Co3B (Pnma)
functional: r2SCAN meta-GGA
unscreened Drude plasma energy: 3.09 eV
lowest principal unscreened plasma frequency: 2.91 eV
plasmonic figure of merit −ε′/ε″ at 633 nm: 0.21
percentage of solar radiation absorbed by an opaque slab: 36 %
daylight transmission at 10 nm thickness: 19 %
average imaginary part of the interband relative permittivity (800–2500 nm): 59

Pt₅Rh₆Ni (Immm, no. 71)
functional: r2SCAN meta-GGA
N(EF): 1.38 per eV per atom

NbNa₂FrS₄ (I4̄2m, no. 121)
functional: r2SCAN+rVV10
mh* (ab plane): 1.6 m0
hole effective mass along the c axis: 3.5 m0

ReBa₂O₅ (Pnma, no. 62)
functional: r2SCAN meta-GGA
atomic volume: 15.2 Å3/atom
observed: volume = 15.08 Å³/atom (diffraction)